Computed values

Q: What does MACE-MPA-0 (machine-learned potential) give for orthorhombic tridymite (SiO2) (C2221) (uniaxially strained by +3% along [010])?
A: The volume is 16.1 Å³/atom.
In the lab, unstrained SiO2 (C2221) shows a volume of 15.08 Å³/atom (diffraction).

Q: What does DFT-LDA give for GeSiN2O (P21) (+2.4% (001) biaxial strain)?
A: The mean electron mass is 0.42 m_e.

Q: What does GGA-PBEsol give for TaNbN2 (C2/m) (-3% (001) biaxial strain)?
A: The volume is 10.0 Å³/atom.

Task: estimate the r2SCAN meta-GGA result for IrCoAl2 (Fm-3m) (uniaxially strained by +2% along [111]).
Answer: density of states within about 0.2 eV of the Fermi level 0.364 states/eV per atom and mean Fermi velocity 3.487 10⁵ m/s

Q: What does MACE-MPA-0 (machine-learned potential) give for CoNiGe4 (P4/nmm)?
A: The volume is 15.6 Å³/atom.

Q: What does PET-OMat-S (machine-learned potential) give for SrHfO3 (Pm-3m) (using the SrMoO3 cell parameters)?
A: The bulk modulus is 203 GPa.

Q: What does PET-OMat-S (machine-learned potential) give for WMoN2 (P3m1)?
A: The lowest optical phonon at the zone centre (negative if imaginary) is 83.99 cm⁻¹.

Q: What does PET-OMAD-S (machine-learned potential) give for Al5PAs4 (R3m)?
A: The volume is 22.4 Å³/atom.